DFT results

SrMgSe2 (space group P4/mmm) was studied in DFT-r2SCAN, where its hole eff. mass (directional harmonic avg.) equals 0.374 mₑ.
Within DFT-PBE, layered TiLiO2 (under uniaxial strain of +0.8% in the [1-100] direction) is found to have a mean atomic volume of 9.3 Å³/atom.
Y3Sc2InN6 (yttrium scandium indium nitride) (space group Cm, No. 8) (+3% shear, axes [100] and [010]) was studied in RPBE, where its theoretical band gap E_g equals 0.69 eV.
Within PET-OMat-S (machine-learned potential), Cd2Co3Ni3C2 (cadmium cobalt nickel carbide) (space group P-4m2, No. 115) is found to have a formation energy per atom of 0.05 eV atom⁻¹.
Within rev-vdW-DF2, Sn5Ge3O8 (space group Cm, No. 8) is found to have a formation energy per atom of -1.26 eV atom⁻¹.
Within DFT-PBEsol, GeTiO4 (space group P312) (+1% biaxial strain in the (0001) plane, other dimensions held) is found to have a strain energy of -0.043 meV atom⁻¹ and a mean in-plane normal stress in the tension-positive convention of 0.270 GPa.
Within PBE+U, MgPtVO4 (space group Imma) is found to have a maximum site-projected spin moment of 1.940 μ_B.
NbTaLiNaO6 (space group R3, No. 146) (+3% equibiaxial strain in (11-20), other strain components zero) was studied in HSE06@PBE, where its theoretical smallest direct gap equals 4.956 eV.
In6P4AsSb (space group Cm, No. 8) was studied in SevenNet-0 (machine-learned potential), where its formation energy per atom equals -0.18 eV atom⁻¹.
Within optB88-vdW, InBGaAl2As5 (space group R3m, No. 160) (lattice parameters set to InBGaAl2P5 values) is found to have a theoretical band gap E_g of 0.00 eV.
Within LDA+SOC, CsCl-type ZrCu (under biaxial strain of +1% in the (111) plane) is found to have an average band velocity magnitude at E_F of 2.970 10⁵ m/s.
Within HSE03, Co2CaSi4O12 (space group C2, No. 5) is found to have a magnetic moment per atom of 0.42 μ_B/atom.
TaNbN2 (space group Pmma) (-0.5% uniaxial strain along [010]) was studied in vdW-DF, where its electronic DOS in a window of about ±0.2 eV centered on the Fermi energy equals 0.180 states/eV per atom.
La2TiBiO6 (lanthanum titanium bismuth oxide) (space group R3, No. 146) was studied in PBE+U, where its electron effective mass equals 4.71 mₑ.
Rb4HCl3 (space group P4/mmm) (-0.5% biaxial strain in the (100) plane) was studied in DFT-PBEsol, where its minimum optical phonon frequency ω_min at the Γ point (imaginary modes negative) equals 27.27 cm⁻¹, its ε_∞ (isotropic average) equals 2.509 and its isotropically averaged refractive index n(λ → ∞) equals 1.584.
InCu3O2 (indium copper oxide) (space group R-3m, No. 166) was studied in DFT-PBE, where its electronic DOS in a window of about ±0.2 eV centered on the Fermi energy equals 0.073 states/eV per atom.
SrNbO3 (strontium niobium oxide) (space group P4/mbm, No. 127) (under uniaxial strain of -0.8% in the [001] direction) was studied in optB88-vdW, where its electronic DOS in a window of about ±0.2 eV centered on the Fermi energy equals 0.245 states/eV per atom.
ZrHf2Se3Te3 (space group Cm, No. 8) (under uniaxial strain of -1% in the [010] direction) was studied in PBE+D3(BJ), where its distance from hafnium to the furthest atom in its first coordination sphere equals 2.882 Å and its mean transverse strain ε_trans equals 0.210 %.
TiVN2 (titanium vanadium nitride) (space group Pmm2, No. 25) (under biaxial strain of -1% in the (010) plane) was studied in DFT-PBEsol, where its electronic DOS in a window of about ±0.2 eV centered on the Fermi energy equals 0.761 states/eV per atom, its average band velocity magnitude at E_F equals 2.224 10⁵ m/s, its strain energy equals 4.583 meV atom⁻¹ and its mean in-plane normal stress in the tension-positive convention equals -7.619 GPa.
Zn3MgS2Se2 (space group P3m1, No. 156) (uniaxially strained by -2.25% along [0001], zero transverse strain) was studied in DFT-HSE06, where its theoretical band gap E_g equals 2.71 eV.
BaPbRu2O6 (barium lead ruthenium oxide) (space group I-42m, No. 121) was studied in DFT-r2SCAN, where its electronic DOS in a window of about ±0.2 eV centered on the Fermi energy equals 0.261 states/eV per atom, its spin polarisation of the electronic states near the Fermi level equals -79.22 % and its maximum site-projected spin moment equals 1.380 μ_B.
Rb3CuO2 (rubidium copper oxide) (space group R-3c, No. 167) was studied in PBE+rVV10L, where its theoretical smallest direct gap equals 1.361 eV.
bcc Sb was studied in DFT-r2SCAN, where its transverse wave speed c_T in a polycrystalline solid equals 1.876 km/s and its θ_D from elastic constants equals 209.0 K. When Sb (R-3m) is measured, the transverse speed of sound is 1800 m/s (295 K) and the Debye temperature is 200 K (0 to 300 K, approximate value).
KMgSb (potassium magnesium antimonide) (space group P4/nmm, No. 129) (under biaxial strain of -1.5% in the (110) plane) was studied in DFT (LDA) (remark: without LO-TO splitting), where its highest-frequency Γ mode without LO–TO splitting equals 276 cm⁻¹.
AlB3N4 (space group Amm2) (at 1 GPa) was studied in rVV10, where its theoretical band gap E_g equals 2.34 eV.
Co4GeSi3 (space group P2_1, No. 4) was studied in PET-OMat-S (machine-learned potential) (remark: without LO-TO splitting), where its highest-frequency Γ mode without LO–TO splitting equals 429 cm⁻¹.
Mg3SSeTe (space group P3m1) was studied in DFT-PBEsol, where its hole eff. mass (directional harmonic avg.) equals 0.450 mₑ, its Hill shear modulus equals 14.42 GPa, its VRH Young's modulus equals 39.10 GPa, its single-crystal elastic constant C11 equals 69.35 GPa and its single-crystal elastic constant C12 equals 34.67 GPa.
Sc4HfZrO10 (scandium hafnium zirconium oxide) (space group Amm2, No. 38) (under biaxial strain of -1% in the (001) plane) was studied in DFT-PBEsol (remark: doubtful: the differences between the cells may be largely numerical noise or rounding), where its hole eff. mass (directional harmonic avg.) equals 1.566 mₑ.
TiWO5 (titanium tungsten oxide) (space group Cc, No. 9) (under biaxial strain of +1.6% in the (100) plane) was studied in DFT-PBE, where its mean atomic volume equals 12.1 Å³/atom.
MgZn3Te4 (magnesium zinc telluride) (space group P6_3mc, No. 186) (lattice parameters set to Zn3CdTe4 values) was studied in DFT-PBE, where its theoretical band gap E_g equals 1.46 eV. When unstrained MgZn3Te4 (alloy, F-43m) is measured, the band gap is 2.4 eV (UV-vis-NIR transmittance).
Within DFT-r2SCAN, rock-salt ZrC (space group Fm-3m, No. 225) is found to have a ν (Hill average) of 0.202, a longitudinal wave speed c_L in a polycrystal of 8.380 km/s, a transverse wave speed c_T in a polycrystalline solid of 5.123 km/s and a θ_D from elastic constants of 714.7 K. Experiment gives it a Poisson's ratio of 0.19 (cubic), a longitudinal speed of sound of 8.24 km/s (298 K) and a Debye temperature of 587 K (diffraction).
Within PET-MAD-S 1.6+D3(BJ) (machine-learned potential), zinc-blende GaSb (space group F-43m) (on the lattice of AlSb) is found to have a Hill shear modulus of 28.40 GPa, a VRH Young's modulus of 70.49 GPa, a single-crystal elastic constant C11 of 71.09 GPa, a single-crystal elastic constant C12 of 32.48 GPa, a single-crystal elastic constant C44 of 36.79 GPa and a ν (Hill average) of 0.241. As measured, unstrained GaSb (F-43m) has a shear modulus of 34.2 GPa (isotropic average of measured elastic constants), a Young's modulus of 85 GPa (polycrystal, 298 K), a C11 of 87 GPa (single crystal) and a C12 of 41.2 GPa (302 K, ultrasonic pulse-echo). As measured, unstrained GaSb (sphalerite, F-43m) has a Poisson's ratio of 0.3. As measured, unstrained GaSb (zinc blende, F-43m) has a C44 of 43.2 GPa (300 K).